Computed values

1. rock-salt InN (space group Fm-3m), compare: structure: RPBE RPBE equilibrium volume 13.34 Å^3/atom, RPBE enthalpy of formation ΔH_f at 0 K 0.484 eV per atom [experiment: InN (P63mc): volume = 15.39 Å³/atom (diffraction), formation enthalpy = -4.8 kcal/mol (298 K)]
2. Zr6Pt16Si7 (space group Fm-3m), compare: mixture: RPBE RPBE equilibrium volume 16.30 Å^3/atom, RPBE enthalpy of formation ΔH_f at 0 K -0.946 eV per atom